Relaxed structures from a DFT study of interstitial Ag in Sb2S3 (Pnma)

They can include metastable forms and reference structures, such as a clean host or a free molecule. Learned potentials proposed many of the starting structures, and made any amorphous part.

A periodic cell (AgS72Sb48, charge +3), relaxed in r2SCAN+rVV10:
121
Lattice="0 11.4668 -11.2231 0 -11.4668 -11.2231 -11.522 0 -11.2231" pbc="T T T"
Sb -11.521 -2.475 -31.19
Sb -11.476 3.209 -29.637
Sb -9.587 -1.137 -28.132
S -7.657 1.407 -27.062
S -11.467 1.446 -26.998
S -11.518 -2.277 -26.362
S -7.736 -2.261 -26.398
Sb -9.553 2.544 -25.764
S -9.619 -5.205 -25.553
S -9.608 6.245 -25.511
S -5.719 0.48 -24.48
S -9.539 0.503 -24.235
Sb -9.607 -3.203 -23.991
Sb -5.799 -3.21 -23.986
S -11.486 -8.023 -23.453
S -11.452 3.421 -23.462
S -7.556 3.399 -23.447
Sb -3.769 1.208 -23.283
S -11.518 -4.31 -22.751
S -7.718 -4.336 -22.744
S -7.692 7.135 -22.73
Sb -11.471 1.124 -22.526
Sb -11.395 -10.223 -22.373
Sb -7.671 1.154 -22.444
Sb -9.5 -6.918 -21.756
Sb -9.413 4.516 -21.776
Sb -5.613 4.495 -21.632
S -5.816 -1.582 -21.355
S -9.602 -1.462 -21.401
S -9.628 9.991 -21.365
S -2.165 -1.404 -21.336
Ag -3.701 0.521 -20.763
S -9.465 2.223 -20.778
S -9.58 -9.204 -20.738
S -5.67 2.185 -20.645
S -1.744 2.367 -20.584
Sb -7.745 -2.625 -20.106
Sb -7.681 8.896 -20.136
S -7.641 -6.288 -19.967
S -3.772 -6.252 -19.951
Sb -3.93 -2.728 -20.043
S -7.533 5.111 -19.969
S -11.386 5.182 -19.988
S -11.431 -6.208 -19.915
S -3.775 5.208 -19.877
S -7.661 10.954 -18.66
S -7.731 -0.585 -18.577
S -3.929 -0.619 -18.581
S -0.081 -0.422 -18.588
Sb -11.388 3.177 -18.466
Sb -7.676 -8.279 -18.437
Sb -7.599 3.119 -18.341
Sb -3.767 3.205 -18.312
S -9.709 8.109 -18.013
S -5.764 8.018 -17.886
S -9.642 -3.488 -17.794
S -5.788 -3.486 -17.824
S -1.933 -3.436 -17.835
S -5.718 -7.231 -17.198
S -9.504 4.3 -17.181
S -9.523 -7.152 -17.124
S -5.725 4.284 -17.103
S -1.853 4.307 -17.106
Sb -9.687 -1.196 -16.869
Sb -5.78 10.289 -16.915
Sb -5.926 -1.262 -16.765
Sb -1.907 -1.214 -16.756
Sb -0.037 -4.576 -16.075
Sb -3.857 6.91 -16.14
Sb -7.767 -4.616 -16.031
Sb -3.899 -4.598 -16.036
Sb -7.678 6.894 -16.03
S -3.777 -9.967 -15.936
S -11.415 1.421 -15.833
S -7.619 1.423 -15.768
S -3.789 1.441 -15.777
S -7.703 -2.312 -15.073
S -3.857 -2.333 -15.06
S -3.878 9.15 -15.107
Sb -5.727 -8.781 -14.844
Sb -1.82 -8.791 -14.814
Sb -9.534 2.526 -14.483
Sb -5.695 2.545 -14.519
Sb -1.871 2.546 -14.512
S -5.771 -5.257 -14.308
S -1.89 -5.234 -14.339
S -1.969 6.218 -14.344
S -5.833 6.255 -14.348
S -1.819 -10.971 -13.265
S -9.559 0.505 -12.973
S -5.699 0.502 -12.999
S -1.871 0.504 -13.013
Sb -1.969 8.241 -12.895
Sb -5.775 -3.225 -12.763
Sb -1.934 -3.206 -12.786
Sb -9.645 -3.204 -12.734
S -3.741 -7.931 -12.458
S -7.628 3.412 -12.224
S -3.776 3.427 -12.226
S -3.896 7.137 -11.569
S -3.829 -4.336 -11.546
S -0.063 7.2 -11.535
Sb -7.588 1.117 -11.284
Sb -3.775 1.163 -11.233
Sb -5.647 4.546 -10.488
Sb -1.771 4.56 -10.497
Sb -1.778 -6.855 -10.364
S -5.742 -1.483 -10.204
S -1.905 -1.465 -10.211
S -5.689 2.28 -9.476
S -1.844 2.297 -9.481
Sb -3.835 -2.571 -8.943
Sb -0.009 -2.567 -8.948
S -0.024 -0.557 -7.392
S -3.82 -0.547 -7.422
Sb -3.76 3.127 -7.346
S -1.929 -3.48 -6.597
S -1.811 4.241 -5.995
Sb -1.964 -1.199 -5.634
Sb -0.032 -4.579 -4.857
S -0.038 -2.329 -3.829

A periodic cell (AgS36Sb24, charge +2, atomic moments summing to 0.7 μB), relaxed in r2SCAN+rVV10:
61
Lattice="0 0 -11.2231 0 -11.4668 0 -11.522 0 0" pbc="T T T"
Sb -1.784 -7.025 -10.678
Sb -9.304 -6.989 -10.646
Sb -5.611 -6.909 -10.509
S -2.056 -1.422 -10.152
S -9.694 -1.439 -10.113
S -5.91 -1.427 -10.14
S -9.491 -9.231 -9.58
S -1.856 -9.247 -9.589
S -5.647 -9.191 -9.541
Sb -0.124 -2.528 -8.997
S -11.335 -6.528 -8.882
S -7.582 -6.303 -8.793
S -3.721 -6.261 -8.811
Sb -7.766 -2.58 -8.833
Sb -3.983 -2.505 -8.848
Ag -1.044 -4.989 -7.592
Sb -3.741 -8.282 -7.315
S -7.762 -0.567 -7.324
S -0.13 -0.605 -7.336
S -3.975 -0.489 -7.337
Sb -11.357 -8.479 -7.213
Sb -7.569 -8.334 -7.247
S -9.681 -3.491 -6.587
S -5.861 -3.503 -6.536
S -2.331 -3.355 -6.491
S -1.732 -7.145 -6.114
S -9.51 -7.251 -5.995
S -5.664 -7.207 -6.004
Sb -9.693 -1.239 -5.583
Sb -5.877 -1.204 -5.575
Sb -2.013 -1.084 -5.58
Sb -7.783 -4.568 -4.873
S -7.618 -10.069 -4.656
Sb -3.996 -4.621 -4.709
S -11.486 -10.045 -4.617
S -3.764 -10.006 -4.632
Sb -0.062 -4.608 -4.57
S -7.798 -2.325 -3.838
S -0.118 -2.278 -3.814
S -3.953 -2.347 -3.743
Sb -9.525 -8.974 -3.391
Sb -5.699 -8.947 -3.419
Sb -1.861 -8.962 -3.264
S -9.701 -5.23 -2.994
S -5.902 -5.241 -3.026
S -1.98 -5.248 -2.953
S -5.692 -10.971 -1.864
S -9.5 -11.001 -1.845
S -1.853 -11 -1.827
Sb -5.842 -3.194 -1.554
Sb -9.663 -3.172 -1.477
Sb -2.017 -3.168 -1.504
S -11.427 -8.092 -1.12
S -3.753 -8.073 -1.087
S -7.562 -8.05 -1.1
S -7.782 -4.317 -0.263
S -3.926 -4.278 -0.277
S -0.063 -4.259 -0.194
Sb -11.395 -10.339 -0.076
Sb -7.554 -10.344 -0.136
Sb -3.748 -10.332 -0.055

A periodic cell (AgS36Sb24, charge +2, atomic moments summing to 0.7 μB), relaxed in r2SCAN+rVV10:
61
Lattice="0 0 -11.2231 0 -11.4668 0 -11.522 0 0" pbc="T T T"
Sb -9.482 -6.971 -10.485
Sb -1.788 -6.948 -10.497
Sb -5.63 -6.775 -10.497
S -9.729 -1.527 -10.053
S -5.936 -1.494 -9.993
S -2.043 -1.497 -10.049
S -5.561 -9.139 -9.724
S -9.511 -9.239 -9.488
S -1.857 -9.23 -9.511
Sb -7.859 -2.709 -8.806
Sb -3.941 -2.616 -8.761
Sb -0.135 -2.619 -8.796
S -11.452 -6.304 -8.737
S -7.562 -6.328 -8.73
S -3.769 -6.252 -8.731
Ag -6.109 -10.919 -8.231
Sb -11.462 -8.325 -7.232
Sb -3.766 -8.261 -7.172
S -7.881 -0.736 -7.185
S -3.951 -0.6 -7.243
S -0.12 -0.606 -7.248
Sb -7.613 -8.289 -7.09
S -9.724 -3.515 -6.478
S -5.858 -3.535 -6.471
S -2.042 -3.489 -6.511
S -9.544 -7.18 -5.951
S -5.685 -7.162 -5.894
S -1.842 -7.191 -5.947
Sb -2.043 -1.233 -5.498
Sb -9.862 -1.266 -5.437
Sb -5.921 -1.33 -5.36
Sb -7.813 -4.637 -4.757
Sb -3.95 -4.634 -4.766
Sb -0.125 -4.647 -4.719
S -11.455 -10.062 -4.598
S -7.639 -10.023 -4.599
S -3.785 -10.021 -4.585
S -3.946 -2.363 -3.754
S -0.134 -2.352 -3.756
S -7.793 -2.376 -3.728
Sb -9.561 -8.93 -3.326
Sb -5.7 -8.908 -3.327
Sb -1.857 -8.942 -3.318
S -9.713 -5.254 -2.987
S -5.847 -5.26 -2.998
S -2.009 -5.246 -2.976
S -5.692 -10.995 -1.857
S -9.537 -10.983 -1.816
S -1.808 -10.994 -1.827
Sb -5.836 -3.224 -1.543
Sb -9.687 -3.234 -1.441
Sb -1.991 -3.228 -1.437
S -7.627 -8.03 -1.083
S -3.737 -8.047 -1.124
S -11.442 -8.064 -1.01
Sb -7.593 -10.307 -0.165
S -7.737 -4.313 -0.217
S -3.928 -4.29 -0.199
S -0.074 -4.346 -0.194
Sb -3.723 -10.298 -0.136
Sb -11.424 -10.319 -0.014

A periodic cell (AgS36Sb24, charge +1), relaxed in r2SCAN+rVV10:
61
Lattice="0 0 -11.2231 0 -11.4668 0 -11.522 0 0" pbc="T T T"
Sb -9.631 -7.057 -10.737
Sb -2.016 -6.972 -10.65
Sb -5.722 -6.964 -10.639
S -9.654 -1.419 -10.212
S -5.804 -1.437 -10.16
S -1.972 -1.445 -10.156
S -9.632 -9.254 -9.622
S -5.79 -9.224 -9.62
S -1.955 -9.225 -9.619
Sb -7.721 -2.516 -8.953
Sb -0.047 -2.529 -8.953
S -7.632 -6.372 -8.875
S -0.107 -6.389 -8.875
S -3.87 -6.317 -8.857
Sb -3.886 -2.586 -8.875
Ag -9.641 -5.199 -7.976
S -3.885 -0.569 -7.374
S -7.747 -0.543 -7.366
S -0.015 -0.55 -7.366
Sb -7.656 -8.363 -7.293
Sb -0.05 -8.375 -7.29
Sb -3.849 -8.33 -7.3
S -5.806 -3.49 -6.612
S -1.935 -3.485 -6.62
S -9.619 -3.394 -6.382
S -9.612 -7.203 -6.085
S -5.757 -7.229 -6.03
S -1.939 -7.229 -6.031
Sb -5.803 -1.228 -5.62
Sb -1.976 -1.226 -5.625
Sb -9.654 -1.056 -5.584
Sb -3.862 -4.587 -4.866
Sb -7.696 -4.573 -4.767
Sb -0.029 -4.572 -4.771
S -3.891 -10.081 -4.68
S -7.741 -10.029 -4.673
S -0.041 -10.032 -4.672
S -3.872 -2.32 -3.891
S -7.688 -2.299 -3.807
S -0.057 -2.297 -3.818
Sb -5.799 -8.971 -3.43
Sb -1.982 -8.974 -3.427
Sb -9.648 -8.965 -3.34
S -5.756 -5.232 -3.074
S -1.961 -5.231 -3.072
S -9.628 -5.24 -3.049
S -9.639 -11.009 -1.882
S -5.794 -10.998 -1.891
S -1.958 -11.002 -1.89
Sb -9.616 -3.188 -1.562
Sb -5.768 -3.202 -1.566
Sb -1.943 -3.202 -1.565
S -7.723 -8.102 -1.145
S -3.873 -8.097 -1.131
S -0.026 -8.101 -1.143
S -7.685 -4.289 -0.296
S -3.849 -4.306 -0.282
S -0.014 -4.286 -0.291
Sb -7.706 -10.365 -0.114
Sb -3.878 -10.379 -0.142
Sb -0.046 -10.369 -0.117

A periodic cell (AgS36Sb24, charge +1), relaxed in r2SCAN+rVV10 with forces of up to 0.10 eV/Å left:
61
Lattice="0 0 -11.2231 0 -11.4668 0 -11.522 0 0" pbc="T T T"
Sb -0.022 -10.264 -11.179
Sb -9.605 -6.931 -10.488
Sb -1.889 -6.89 -10.48
Sb -5.763 -6.775 -10.491
S -5.847 -1.757 -10.174
S -2.002 -1.478 -10.153
S -9.664 -1.53 -10.123
S -9.594 -9.202 -9.512
S -1.9 -9.186 -9.519
S -5.514 -8.908 -9.296
Ag -6.3 -11.115 -8.973
Sb -3.86 -2.674 -8.861
Sb -0.086 -2.582 -8.892
Sb -7.861 -2.775 -8.792
S -11.503 -6.254 -8.726
S -7.705 -6.218 -8.725
S -3.75 -6.154 -8.708
S -3.952 -0.609 -7.38
S -7.798 -0.708 -7.31
S -0.088 -0.571 -7.339
Sb -11.497 -8.258 -7.183
Sb -7.631 -8.243 -7.205
Sb -3.789 -8.196 -7.216
S -9.671 -3.479 -6.591
S -5.822 -3.518 -6.579
S -1.987 -3.48 -6.569
S -9.57 -7.181 -5.912
S -5.726 -7.156 -5.927
S -1.805 -7.125 -5.866
Sb -2.029 -1.203 -5.617
Sb -5.865 -1.27 -5.546
Sb -9.807 -1.248 -5.514
Sb -7.772 -4.617 -4.825
Sb -3.899 -4.61 -4.847
Sb -0.112 -4.619 -4.799
S -0.01 -10.058 -4.554
S -7.704 -10.04 -4.635
S -3.845 -10.027 -4.588
S -7.756 -2.351 -3.828
S -3.915 -2.341 -3.848
S -0.081 -2.301 -3.847
Sb -9.606 -8.917 -3.395
Sb -5.776 -8.952 -3.349
Sb -1.943 -8.911 -3.32
S -5.81 -5.271 -3.099
S -9.678 -5.244 -3.07
S -1.959 -5.213 -3.065
S -9.602 -10.971 -1.833
S -5.776 -10.995 -1.841
S -1.943 -10.947 -1.771
Sb -5.802 -3.25 -1.613
Sb -9.638 -3.238 -1.533
Sb -1.947 -3.19 -1.509
S -11.507 -8.041 -1.02
S -7.617 -8.01 -0.978
S -3.857 -7.995 -1.05
S -7.714 -4.363 -0.319
S -3.851 -4.329 -0.316
S -0.04 -4.33 -0.275
Sb -7.767 -10.341 -0.223
Sb -3.804 -10.267 -0.102

A periodic cell (AgS36Sb24, atomic moments summing to 0.6 μB), relaxed in r2SCAN+rVV10:
61
Lattice="0 0 -11.2231 0 -11.4668 0 -11.522 0 0" pbc="T T T"
Sb -5.814 -6.925 -10.563
Sb -9.597 -6.896 -10.465
Sb -1.858 -6.918 -10.542
S -6.162 -1.311 -10.33
S -1.529 -1.293 -10.296
S -9.604 -1.451 -10.133
S -5.771 -9.192 -9.565
S -1.903 -9.19 -9.558
S -9.591 -9.145 -9.455
Sb -3.827 -2.034 -9.423
Sb -11.475 -2.58 -8.928
Sb -7.729 -2.587 -8.941
S -3.836 -6.454 -8.807
S -0.018 -6.251 -8.734
S -7.637 -6.248 -8.738
Ag -3.776 -4.243 -7.878
S -11.476 -0.588 -7.318
S -7.702 -0.589 -7.336
S -3.827 -0.435 -7.349
Sb -11.497 -8.285 -7.218
Sb -7.643 -8.279 -7.229
Sb -3.813 -8.379 -7.082
S -9.578 -3.521 -6.488
S -5.804 -3.489 -6.531
S -1.816 -3.486 -6.512
S -9.57 -7.179 -5.972
S -5.709 -7.167 -5.941
S -1.91 -7.17 -5.941
Sb -5.753 -1.187 -5.664
Sb -9.594 -1.218 -5.559
Sb -1.923 -1.185 -5.637
Sb -11.454 -4.599 -4.793
Sb -7.655 -4.588 -4.801
S -7.687 -10.023 -4.605
S -0.021 -10.019 -4.608
Sb -3.802 -4.612 -4.608
S -3.853 -9.983 -4.543
S -11.511 -2.325 -3.816
S -7.646 -2.324 -3.816
S -3.815 -2.296 -3.784
Sb -9.61 -8.959 -3.34
Sb -5.802 -8.891 -3.303
Sb -1.906 -8.897 -3.3
S -9.563 -5.225 -3.034
S -5.721 -5.223 -2.97
S -1.894 -5.23 -2.968
S -9.604 -10.976 -1.84
S -5.773 -10.93 -1.806
S -1.896 -10.931 -1.801
Sb -5.775 -3.11 -1.565
Sb -1.837 -3.121 -1.58
Sb -9.567 -3.192 -1.538
S -7.702 -7.983 -1.058
S -3.836 -8.024 -1.081
S -11.486 -7.979 -1.043
S -11.485 -4.298 -0.28
S -7.655 -4.298 -0.282
S -3.805 -4.098 -0.261
Sb -7.681 -10.283 -0.07
Sb -0.001 -10.275 -0.06
Sb -3.844 -10.269 -0.048

A periodic cell (AgS36Sb24, charge -1), relaxed in r2SCAN+rVV10 with forces of up to 0.14 eV/Å left:
61
Lattice="0 0 -11.2231 0 -11.4668 0 -11.522 0 0" pbc="T T T"
Sb -1.866 -6.979 -10.459
Sb -9.618 -7.011 -10.444
Sb -5.725 -6.927 -10.442
S -5.821 -1.519 -10.154
S -1.959 -1.543 -10.158
S -9.66 -1.684 -10.091
S -5.709 -9.193 -9.45
S -1.961 -9.192 -9.369
S -9.603 -9.214 -9.33
Sb -3.892 -2.584 -8.88
Sb -0.135 -2.76 -8.822
Sb -7.648 -2.725 -8.825
S -7.615 -6.269 -8.7
S -3.868 -6.26 -8.692
S -0.028 -6.28 -8.665
S -0.033 -0.666 -7.42
S -7.72 -0.646 -7.402
S -3.878 -0.553 -7.41
Sb -7.597 -8.332 -7.274
Sb -0.102 -8.388 -7.245
Sb -3.826 -8.293 -7.188
S -9.636 -3.55 -6.643
S -5.764 -3.492 -6.598
S -1.977 -3.527 -6.624
S -9.537 -7.133 -6.049
S -5.721 -7.193 -5.875
S -1.944 -7.178 -5.915
Sb -1.915 -1.182 -5.651
Sb -9.621 -1.297 -5.624
Sb -5.812 -1.203 -5.621
S -0.411 -10.153 -4.97
Sb -0.095 -4.606 -4.908
S -7.511 -10.076 -4.76
Sb -7.701 -4.622 -4.782
Sb -3.888 -4.574 -4.817
S -3.873 -10.068 -4.553
S -7.712 -2.281 -3.877
S -0.03 -2.332 -3.925
S -3.887 -2.321 -3.808
Ag -9.883 -10.259 -3.688
Sb -8.9 -7.692 -3.644
Sb -5.846 -8.817 -3.48
Sb -1.926 -8.999 -3.437
S -9.656 -5.158 -3.124
S -5.793 -5.202 -3.052
S -1.94 -5.23 -3.097
S -1.871 -10.993 -1.789
S -5.84 -10.919 -1.775
Sb -5.76 -3.154 -1.573
Sb -1.918 -3.212 -1.57
S -9.625 -11.249 -1.506
Sb -9.61 -3.071 -1.231
S -3.817 -8.044 -0.99
S -11.493 -8.092 -0.885
S -7.754 -8.085 -0.887
S -0.018 -4.39 -0.291
S -7.668 -4.343 -0.285
S -3.847 -4.305 -0.346
Sb -3.921 -10.308 -0.078
Sb -7.715 -10.396 -0.022
Sb -0.043 -10.396 0

A periodic cell (AgS36Sb24, charge +1), relaxed in r2SCAN+rVV10 with forces of up to 0.12 eV/Å left:
61
Lattice="0 0 -11.2231 0 -11.4668 0 -11.522 0 0" pbc="T T T"
Sb -1.873 -7.005 -10.697
Sb -9.486 -6.918 -10.611
Sb -5.783 -6.928 -10.615
S -1.958 -1.375 -10.188
S -9.634 -1.389 -10.137
S -5.796 -1.402 -10.142
S -9.578 -9.179 -9.594
S -5.739 -9.177 -9.582
S -1.901 -9.205 -9.585
Sb -3.874 -2.47 -8.908
Sb -0.028 -2.464 -8.918
S -11.409 -6.338 -8.846
S -7.656 -6.267 -8.824
S -3.903 -6.326 -8.832
Sb -7.711 -2.527 -8.849
Ag -1.879 -5.215 -7.898
S -7.703 -0.508 -7.356
Sb -11.435 -8.335 -7.261
Sb -7.641 -8.281 -7.269
Sb -3.854 -8.329 -7.274
S -3.849 -0.487 -7.343
S -0.052 -0.486 -7.342
S -9.633 -3.421 -6.599
S -5.762 -3.422 -6.6
S -1.955 -3.33 -6.392
S -9.549 -7.184 -5.994
S -5.735 -7.181 -5.999
S -1.873 -7.183 -6.047
Sb -9.621 -1.163 -5.595
Sb -5.798 -1.164 -5.6
Sb -1.945 -1.006 -5.551
Sb -7.7 -4.526 -4.842
Sb -3.869 -4.509 -4.759
Sb -0.023 -4.504 -4.756
S -7.687 -10.029 -4.645
S -3.84 -9.984 -4.638
S -0.012 -9.986 -4.638
S -7.707 -2.261 -3.866
S -11.521 -2.227 -3.806
S -3.886 -2.24 -3.795
Sb -9.592 -8.917 -3.406
Sb -5.774 -8.918 -3.393
Sb -1.927 -8.915 -3.307
S -9.599 -5.169 -3.067
S -5.795 -5.178 -3.059
S -1.932 -5.183 -3.038
S -5.752 -10.951 -1.862
S -1.909 -10.96 -1.852
S -9.585 -10.947 -1.86
Sb -9.596 -3.157 -1.529
Sb -5.765 -3.153 -1.543
Sb -1.922 -3.142 -1.527
S -11.516 -8.052 -1.107
S -3.814 -8.05 -1.11
S -7.657 -8.047 -1.099
S -11.514 -4.254 -0.271
S -7.68 -4.262 -0.266
S -3.84 -4.248 -0.276
Sb -11.491 -10.319 -0.079
Sb -7.672 -10.334 -0.12
Sb -3.834 -10.322 -0.09

A periodic cell (AgS36Sb24, charge +1), relaxed in r2SCAN+rVV10:
61
Lattice="0 0 -11.2231 0 -11.4668 0 -11.522 0 0" pbc="T T T"
Sb -1.936 -7.008 -10.727
Sb -9.546 -6.903 -10.606
Sb -5.847 -6.916 -10.631
S -1.933 -1.363 -10.196
S -9.602 -1.381 -10.125
S -5.778 -1.393 -10.117
S -9.61 -9.166 -9.595
S -5.771 -9.167 -9.591
S -1.925 -9.199 -9.602
Sb 0.001 -2.471 -8.95
S -3.916 -6.334 -8.86
Sb -3.847 -2.487 -8.944
S -11.46 -6.303 -8.848
S -7.691 -6.262 -8.826
Sb -7.686 -2.546 -8.832
Ag -1.96 -5.033 -8.047
Sb -11.484 -8.284 -7.263
Sb -7.663 -8.282 -7.28
Sb -3.857 -8.306 -7.264
S -7.685 -0.528 -7.337
S -3.798 -0.528 -7.33
S -0.03 -0.518 -7.329
S -9.612 -3.458 -6.579
S -5.729 -3.453 -6.598
S -1.887 -3.376 -6.306
S -1.909 -7.12 -6.064
S -9.569 -7.176 -6
S -5.755 -7.172 -6.012
Sb -9.597 -1.197 -5.586
Sb -5.768 -1.201 -5.591
Sb -1.924 -1.022 -5.554
Sb -7.658 -4.548 -4.837
S -7.707 -10.037 -4.659
Sb -11.483 -4.546 -4.724
Sb -3.817 -4.544 -4.718
S -3.857 -9.987 -4.649
S -0.032 -9.979 -4.65
S -7.666 -2.281 -3.861
S -11.474 -2.273 -3.761
S -3.865 -2.265 -3.775
Sb -9.61 -8.92 -3.412
Sb -5.799 -8.93 -3.408
Sb -1.942 -8.915 -3.327
S -9.538 -5.193 -3.03
S -5.767 -5.192 -3.03
S -1.903 -5.196 -3.001
S -1.936 -10.952 -1.858
S -9.608 -10.944 -1.864
S -5.775 -10.95 -1.862
Sb -9.56 -3.15 -1.543
Sb -5.75 -3.157 -1.538
Sb -1.894 -3.122 -1.535
S -7.69 -8.037 -1.104
S -3.849 -8.045 -1.12
S -0.016 -8.045 -1.127
S -11.484 -4.228 -0.27
S -3.814 -4.227 -0.26
S -7.649 -4.256 -0.239
Sb -7.706 -10.316 -0.116
Sb -3.87 -10.313 -0.093
Sb -0.009 -10.307 -0.095

A periodic cell (AgS72Sb48, atomic moments summing to 0.6 μB), relaxed in r2SCAN+rVV10:
121
Lattice="0 11.4668 -11.2231 0 -11.4668 -11.2231 -11.522 0 -11.2231" pbc="T T T"
S -11.506 -0.498 -29.762
Sb -9.553 -1.167 -28.035
Sb -11.491 -4.542 -27.248
S -7.7 1.446 -26.981
S -7.674 -2.287 -26.264
Sb -9.612 2.569 -25.733
S -9.621 -5.189 -25.468
S -9.51 6.229 -25.372
S -5.786 0.516 -24.197
S -9.619 0.553 -24.201
Sb -9.583 -3.153 -23.961
Sb -5.791 -3.166 -23.94
S -7.696 3.459 -23.413
S -7.749 -4.274 -22.632
S -11.5 7.228 -22.646
S -7.619 7.192 -22.638
Sb -3.856 1.133 -22.44
Sb -7.703 1.166 -22.44
Sb -9.514 -6.924 -21.72
Sb -5.858 4.546 -21.715
Sb -9.639 4.592 -21.641
S -9.542 -1.338 -21.37
S -5.786 -1.41 -21.295
S -1.928 -1.43 -21.305
S -9.604 10.057 -21.306
S -9.612 -9.167 -20.683
S -1.927 2.243 -20.716
S -9.618 2.308 -20.684
S -5.77 2.288 -20.691
Sb -7.721 -2.517 -20.098
Sb -7.644 8.955 -20.15
Sb -3.857 -2.528 -20.046
Sb -11.517 8.939 -20.049
S -7.687 -6.26 -19.912
S -3.851 -6.244 -19.884
S -3.859 5.149 -19.948
S -7.689 5.206 -19.911
S -7.741 -0.525 -18.509
S -3.862 -0.498 -18.535
S -7.633 10.935 -18.527
Sb -7.688 -8.279 -18.38
Sb -7.686 3.184 -18.384
Sb -0.005 3.188 -18.365
Sb -3.841 3.182 -18.349
S -5.777 -3.435 -17.763
S -1.921 -3.414 -17.784
S -9.598 8.021 -17.765
S -9.677 -3.492 -17.719
S -5.696 7.965 -17.723
S -9.608 -7.174 -17.121
S -5.773 -7.175 -17.113
S -1.926 -7.173 -17.107
S -9.601 4.292 -17.117
S -5.767 4.297 -17.126
S -1.929 4.342 -17.138
Sb -9.642 -1.228 -16.768
Sb -5.802 -1.162 -16.8
Sb -1.92 -1.151 -16.806
Sb -5.717 10.241 -16.797
Sb -7.704 -4.563 -15.991
Sb -3.87 -4.543 -16.008
Sb -7.656 6.91 -16.014
Sb -11.514 -4.6 -15.831
S -7.675 1.458 -15.76
S -3.847 1.489 -15.75
S -0.013 1.483 -15.755
Sb -3.861 6.874 -15.842
S -3.856 -10.014 -15.749
S -7.7 -2.285 -15.032
S -3.838 -2.276 -15.029
S -0.006 -2.283 -15.026
S -3.909 9.14 -14.854
S -11.463 -2.336 -14.841
Sb -5.782 -8.925 -14.495
Sb -1.931 -8.926 -14.481
Sb -9.598 2.54 -14.489
Sb -5.774 2.588 -14.508
Sb -1.928 2.591 -14.478
S -1.927 -5.208 -14.252
S -5.745 -5.176 -14.237
S -5.858 6.235 -14.157
S -1.926 6.213 -14.1
S -1.923 -10.965 -12.972
S -9.585 0.51 -12.977
S -5.767 0.571 -12.975
S -1.928 0.573 -12.986
Sb -1.914 -3.13 -12.863
Sb -9.598 -3.165 -12.716
Sb -5.8 -3.123 -12.716
Sb -1.934 8.308 -12.697
S -3.856 -8.065 -12.224
S 0.001 -8.064 -12.225
S -7.678 3.45 -12.194
S -3.841 3.487 -12.198
S -0.014 3.488 -12.202
S -3.824 -4.182 -11.467
S -0.023 -4.196 -11.469
S -3.885 7.227 -11.422
Sb 0.001 -10.333 -11.221
Sb -7.666 1.144 -11.199
Sb -3.857 1.221 -11.22
Sb -0.005 1.219 -11.228
Sb -1.926 -7.006 -10.566
Sb -5.743 4.587 -10.429
Sb -1.927 4.6 -10.424
S -5.879 -1.318 -10.207
S -1.903 -1.271 -10.232
S -5.76 2.306 -9.463
S -1.929 2.327 -9.46
Sb -3.712 -2.567 -9.104
Sb -0.088 -2.523 -9.06
S -0.004 -6.303 -8.724
S -0.008 5.225 -8.658
Ag -1.931 -4.645 -8.296
S -3.756 -0.604 -7.304
S -0.089 -0.582 -7.294
Sb -3.842 3.192 -7.143
Sb -0.005 3.19 -7.143
S -1.917 -3.472 -6.115
Sb -1.934 -1.062 -5.556
S -0.002 1.457 -4.528
